{"compound": "LiBa2CuO4", "space_group": "P4/mmm", "method": "PBEsol+DMFT", "largest lasting moment of a d shell in the paramagnet [μB]": 0.000, "largest instantaneous moment of a d shell [μB]": 0.801}
{"compound": "RuAl2", "space_group": "Fddd", "system": "+1.5% uniaxial strain along [010]", "method": "PBEsol", "lowest optical phonon at the zone centre (negative if imaginary) [cm⁻¹]": 134.2}
{"compound": "Sb₃GaP₄", "space_group": "P3m1", "system": "fixed In₃GaP₄ cell", "method": "PBEsol", "lowest optical phonon at the zone centre (negative if imaginary) [cm⁻¹]": -54.42}
{"compound": "Ga₂Te₅", "space_group": "I4/m", "system": "+1.2% biaxial strain parallel to (001)", "method": "WC", "volume [Å³ per atom]": 31.2}
{"compound": "CdSiO₃", "space_group": "Ibam", "lab value": "CdSiO3 (P21/c): band gap = 5.1 eV (powder, 10 K, synchrotron UV-VUV luminescence excitation edge)", "method": "RS-DDH", "theoretical band gap [eV]": 5.70}
{"compound": "Ta6NiPt", "space_group": "Pm-3", "method": "M06-SX", "volume [Å³ per atom]": 16.8}
{"compound": "Hf₆Al₃CN₂", "space_group": "C2/m", "method": "PBEsol", "transverse speed of sound in a polycrystal [km/s]": 3.069, "elastic Debye temperature [K]": 404.4}
{"compound": "AgBS₂", "space_group": "P2₁", "method": "GW (G0W0 from HSE06)", "theoretical smallest direct gap [eV]": 2.583}
{"compound": "titanite-type CaAlSiO₄F", "lab value": "a = 6.435 Å (single crystal, single-crystal synchrotron XRD, on the paper's own axes)", "method": "r²SCAN", "lattice constant a [Å]": 6.445, "lattice constant b [Å]": 8.503, "lattice constant c [Å]": 6.923, "density [g/cm³]": 3.436, "mean distance to the nearest neighbour [Å]": 1.764, "β of the conventional cell [°]": 114.8}
{"compound": "Mg₃Rh₂CuIn₃", "space_group": "P6̄2m", "method": "PBEsol", "lowest optical phonon at the zone centre (negative if imaginary) [cm⁻¹]": 94.28, "resistivity from phonons at 300 K (in the basal plane) [μΩ cm]": 15.92, "resistivity from phonons at 300 K (along c) [μΩ cm]": 25.22, "electron-phonon coupling constant λ": 0.304, "electrons' mean free path at 300 K [nm]": 9.714}
{"compound": "KNa₂TlBr₄", "space_group": "P2/m", "method": "HSE03", "volume [Å³ per atom]": 32.1}
{"compound": "In₃BN₂P₂", "space_group": "P4̄m2", "system": "+1.5% (001) biaxial strain, out-of-plane dimension fixed", "method": "PET-OMAD-S (machine-learned potential)", "energy relative to the unstrained cell [meV/atom]": 5.367, "mean in-plane stress, positive in tension [GPa]": 3.303}